DFT results

Within PBEsol, monoclinic As1 Nb1 P3 W1 in Cm ((001)-plane biaxial strain: -1.2%) is found to have a lattice parameter a of 8.685 Å, a unit cell dimension b of 3.183 Å, a unit-cell parameter c of 7.582 Å, a ρ of 8.046 g/cm3, a mean nearest-neighbour (NN) spacing of 2.424 Å and a minimum first-shell coordination distance d<sub>min</sub> of As of 2.544 Å. Measurements on unstrained Sn (I4/mmm) find a = 3.182, c = 5.831 Å (diffraction). Measurements on unstrained Sn (white, I41/amd) find a density of 7.304 g/cm³ (293.15 K). Within r2SCAN, body-centered tetragonal Sn in I4/mmm ((110)-plane biaxial strain: +2.4%) is found to have a lattice parameter a of 3.517 Å, a unit-cell parameter c of 4.483 Å, a ρ of 7.120 g/cm3, a mean nearest-neighbour (NN) spacing of 3.296 Å, a minimum first-shell coordination distance d<sub>min</sub> of Sn of 3.296 Å and a longest Sn bond length in the first coordination shell of 3.517 Å. Within r2SCAN, tetragonal Br6 Cs1 Cu2 Li1 in I-4m2 (pressurized to 1.5 GPa) is found to have a lattice parameter a of 7.160 Å, a unit-cell parameter c of 10.44 Å, a ρ of 4.632 g/cm3, a mean nearest-neighbour (NN) spacing of 2.635 Å and a mean distance between the Br site and its first-shell neighbors of 2.499 Å. Experimentally, unstrained Cd1 Te1 (F-43m) has a density of 5.85 g/cm³ (polycrystal, hot-pressed). Experimentally, unstrained Cd1 Te1 (sphalerite, F-43m) has a = 6.477 Å (298 K). Cd1 Te1 ((111)-plane biaxial strain: -1%) was studied in PBE, where its lattice parameter a equals 6.593 Å, its ρ equals 5.565 g/cm3, its mean nearest-neighbour (NN) spacing equals 2.852 Å, its minimum first-shell coordination distance d<sub>min</sub> of Cd equals 2.852 Å, its longest Cd bond length in the first coordination shell equals 2.863 Å and its perpendicular strain ε<sub>⊥</sub> along the (111) normal equals 0.768 %. Within PBE+D3(BJ), monoclinic S1 Se2 in C2 is found to have a lattice parameter a of 6.895 Å, a unit cell dimension b of 4.241 Å, a unit-cell parameter c of 4.901 Å, a ρ of 4.404 g/cm3, a mean nearest-neighbour (NN) spacing of 2.269 Å and a lattice parameter β (conventional cell) of 91.24 deg. Within PBE, rhombohedral Al1 Ga1 In2 O6 in R3 ((0001)-plane biaxial strain: -3%) is found to have a lattice parameter a of 5.129 Å, a unit-cell parameter c of 14.29 Å, a ρ of 6.464 g/cm3, a mean nearest-neighbour (NN) spacing of 1.969 Å, a minimum first-shell coordination distance d<sub>min</sub> of In of 2.071 Å and a longest In bond length in the first coordination shell of 2.273 Å. Ag2CoAl in P3m1 (at 2.5 GPa) was studied in PBEsol, where its lattice parameter a equals 2.786 Å, its unit-cell parameter c equals 8.526 Å, its ρ equals 8.738 g/cm3 and its mean nearest-neighbour (NN) spacing equals 2.552 Å. Within PBE, rhombohedral Cu3 Zn2 in R-3m ((0001)-plane biaxial strain: +4.5%) is found to have a lattice parameter a of 2.761 Å, a unit-cell parameter c of 31.05 Å, a ρ of 7.812 g/cm3, a mean nearest-neighbour (NN) spacing of 2.569 Å, a minimum first-shell coordination distance d<sub>min</sub> of Cu of 2.548 Å and a longest Cu bond length in the first coordination shell of 2.761 Å. orthorhombic Nb1 Ru4 Ta2 Ti1 in Cmmm (pressurized to 4 GPa) was studied in PBE, where its lattice parameter a equals 6.576 Å, its unit cell dimension b equals 8.656 Å, its unit-cell parameter c equals 4.326 Å, its ρ equals 12.23 g/cm3, its mean nearest-neighbour (NN) spacing equals 2.686 Å and its minimum first-shell coordination distance d<sub>min</sub> of Ru equals 2.633 Å. Within PBE+D3(BJ), monoclinic Mo3 S5 Ta1 Te3 in Pm ((001)-plane biaxial strain: -1.2%) is found to have a lattice parameter a of 5.665 Å, a unit cell dimension b of 3.176 Å, a unit-cell parameter c of 13.11 Å, a ρ of 7.124 g/cm3, a mean nearest-neighbour (NN) spacing of 2.488 Å and a minimum first-shell coordination distance d<sub>min</sub> of Ta of 2.393 Å. Experiment gives unstrained Si3N4 (α, P31c) a = 7.752, c = 5.62 Å (wool, X-ray diffraction) and a density of 3.2 g/cm³ (ceramic, hot pressed). Within PBE, α-Si<sub>3</sub>N<sub>4</sub> in P31c ((0001)-plane biaxial strain: -1.5%) is found to have a lattice parameter a of 7.692 Å, a unit-cell parameter c of 5.709 Å, a ρ of 3.185 g/cm3, a mean nearest-neighbour (NN) spacing of 1.729 Å, a minimum first-shell coordination distance d<sub>min</sub> of Si of 1.723 Å and a longest Si bond length in the first coordination shell of 1.754 Å. When Nb3Pt (Pm-3n) is measured, a = 5.155 Å (A15) and the density is 11.5 g/cm³. Within PBEsol, A15 Nb<sub>3</sub>Pt is found to have a lattice parameter a of 5.127 Å, a ρ of 11.68 g/cm3, a mean nearest-neighbour (NN) spacing of 2.639 Å, a minimum first-shell coordination distance d<sub>min</sub> of Nb of 2.563 Å and a longest Nb bond length in the first coordination shell of 3.139 Å.